HfO2 (P42/nmc), (100) surface, 3.6 Å film by rev-vdW-DF2 -> calculated band gap 3.92 eV; vs observed: bulk HfO2 (monoclinic, P21/c): band gap 5.7 eV
CoNi$_{2}$Si$_{6}$ (I4/mmm, #139) by DFT (PBEsol) -> DOS within ~0.2 eV of E$_{F}$ 0.169 states/eV per atom
(001) AgAl$_{3}$ surface (C2/m, #12), 9.9 Å thick film by DFT (PBE) (remark: doubtful) -> DOS within ~0.2 eV of E$_{F}$ 0.367 states/eV per atom
NiCuAl2 (P4/mmm), (110) surface, 4.1 Å film by DFT (PBE) -> E$_{surf}$ 1.27 J/m2
FeCo$_{2}$O$_{4}$ spinel by rSCAN -> DOS within ~0.4 eV of E$_{F}$ 1.110 states/eV per atom, spin polarization P close to the Fermi level -9.29 %, maximum spin magnetic moment on a single atom 3.890 μ_B
(0001) Pt$_{3}$In$_{2}$ surface (P6$_{3}$/mmc, #194), 6.9 Å thick film by DFT (PBEsol) -> E$_{surf}$ 1.14 J/m2
HgB$_{2}$CSi (Pmn2$_{1}$, #31) by SCAN -> DOS within ~0.4 eV of E$_{F}$ 0.104 states/eV per atom
SbVS4 (P-6m2), Ti substituting for V, 1 in 4 by PBE+D3(BJ) -> lattice parameter along the a axis 3.378 Å, unit cell dimension c 11.76 Å, average distance from the impurity site to the 6 nearest atoms 2.458 Å, volumetric strain based on volume per atom 0.798 %
TiBr3 (R-3), sheet, 2 layers by DFT-LDA -> magnetic moment per atom 0.25 Bohr magnetons per atom
RuNiSi2 (Pmn21), (100) surface, 6.0 Å film by hybrid DFT (HSE06) -> calculated band gap 0.00 eV
lanthanum zirconium oxide pyrochlore, N dopant on an O site (next to 4 La), 1 out of 28 by revPBE -> total spin moment m$_{s}$ of the cell 1 μ_B, maximum spin magnetic moment on a single atom 0.678 μ_B
ordered GaP$_{0.4}$As$_{0.6}$ (Imm2, #44) by DFT (PBEsol) -> hole eff. mass (directional harmonic avg.) 0.136 m_0, arithmetic mean of the Voigt and Reuss shear moduli 47.17 GPa, Hill-averaged Young's modulus 117.0 GPa, Poisson's ratio ν$_{H}$ in the Hill approximation 0.241, empirically estimated Vickers hardness 7.123 GPa
ordered LiTa$_{0.5}$Nb$_{0.5}$O$_{3}$ (R3, #146) by DFT (PBE) -> E$_{f}$ -2.64 eV atom⁻¹
(0001) Ni$_{2}$In$_{3}$ surface (P-3m1, #164), 15.8 Å thick film by DFT (r2SCAN) (remark: doubtful: it includes the strain energy of another functional's geometry) -> E$_{surf}$ 1.21 J/m2
(11-20) CuPt-ordered Ga$_{0.5}$Al$_{0.5}$As surface, 6.0 Å thick film by revPBE+D3(BJ) (remark: doubtful: it includes the strain energy of another functional's geometry) -> E$_{surf}$ 1.09 J/m2
Co$_{2}$NiSi$_{6}$ (P-3m1, #164), Fe dopant on a Co site, 12.5% Fe-doped by DFT (PBEsol) -> lattice parameter along the a axis 3.761 Å, unit cell dimension c 9.269 Å, average distance from the impurity site to the 8 nearest atoms 2.292 Å, volumetric strain based on volume per atom 0.156 %
ordered Mg$_{0.5}$Cd$_{0.5}$Te (P3m1, #156), neutral Cd vacancy, relative to the pure elements, supercell of 36 atoms by DFT (PBEsol) -> defect formation energy 2.81 eV
CaI2 (Pnnm), (001) surface, 9.1 Å film by DFT-LDA -> E$_{surf}$ 0.36 J/m2
C54 TiSi2 (Fddd), As substituting for Si, under +2.4% of biaxial strain in the (001) plane, 1 in 24 by DFT-LDA -> DOS within ~0.4 eV of E$_{F}$ 0.350 states/eV per atom
Sc$_{3}$AlO$_{6}$ (R3, #146), neutral antisite Sc on the Al sublattice, relative to the pure elements, supercell of 40 atoms by r2SCAN+D3(BJ) (remark: doubtful: it includes the strain energy of another functional's geometry) -> defect formation energy -1.32 eV
ordered GeS$_{0.25}$Te$_{0.75}$ (Pm, #6) by rVV10 -> density 5.231 g/cm3, average nearest-neighbor distance ⟨d$_{NN}$⟩ 2.740 Å, lattice parameter along the a axis 4.417 Å, lattice constant b 4.179 Å, unit cell dimension c 12.18 Å, conventional-cell β 94.85 °
BaPb$_{3}$Ti$_{4}$O$_{12}$ (I4mm, #107) by DFT (PBE) -> density 6.685 g/cm3, average nearest-neighbor distance ⟨d$_{NN}$⟩ 2.006 Å, lattice parameter along the a axis 7.733 Å, unit cell dimension c 9.491 Å, mean bond length at the Pb site for 4-fold coordination 2.479 Å, mean bond length at the Ba site for 4-fold coordination 2.774 Å
KInSe$_{2}$ (I-42d, #122) by DFT (PBE) -> E$_{f}$ -0.89 eV atom⁻¹
antifluorite rubidium(I) oxide by MACE-MPA-0 (machine-learned potential) -> cell volume per atom 26.5 A^3/atom; vs observed: volume 25.52 Å³/atom (diffraction)
(100) alpha-tungsten diphosphide surface, 11.1 Å thick film by DFT (PBEsol) -> work function φ 4.69 eV
CdZn$_{2}$Se$_{3}$ (P6$_{3}$mc, #186), Li dopant on a Zn site (site 1 of 2), 1 out of 12 by DFT (PBEsol) -> lattice parameter along the a axis 4.060 Å, unit cell dimension c 20.30 Å, average distance from the impurity site to the 4 nearest atoms 2.503 Å, volumetric strain based on volume per atom -0.136 %
GaSe, sheet by PET-OMAD-S (machine-learned potential) -> E$_{f}$ -0.54 eV atom⁻¹
Cs$_{2}$RbF$_{3}$ (Fmmm, #69), Se dopant on a F site (next to 2 Cs and 4 Rb), -1.2% biaxial strain in the (110) plane (cubic {100}), 1 in 15 substituted by DFT (PBE) -> lattice parameter along the a axis 5.940 Å, lattice constant b 6.265 Å, unit cell dimension c 17.78 Å, average distance from the impurity site to the 6 nearest atoms 3.310 Å, volumetric strain based on volume per atom 3.393 %
(11-20) ScTiCN surface (R3m, #160), 4.7 Å thick film by DFT (PBE) -> E$_{surf}$ 2.97 J/m2
(100) ordered Si$_{1.5}$Ge$_{0.5}$C surface (I-4m2, #119), 8.1 Å thick film by DFT (PBE) -> work function φ 4.64 eV
PbSnCl4 (Pmn21) by revTPSS (remark: doubtful: it includes the strain energy of another functional's geometry) -> E$_{f}$ -1.11 eV atom⁻¹
SiSSe (P1, #1), P dopant on a Se site (site 1 of 4), 8.33% P-doped by HSE06@PBE -> calculated width of the largest electronic gap close to E$_{F}$ 1.649 eV, calculated energy gap between occupied and unoccupied states 1.503 eV, total spin moment m$_{s}$ of the cell 1 μ_B, maximum spin magnetic moment on a single atom 0.262 μ_B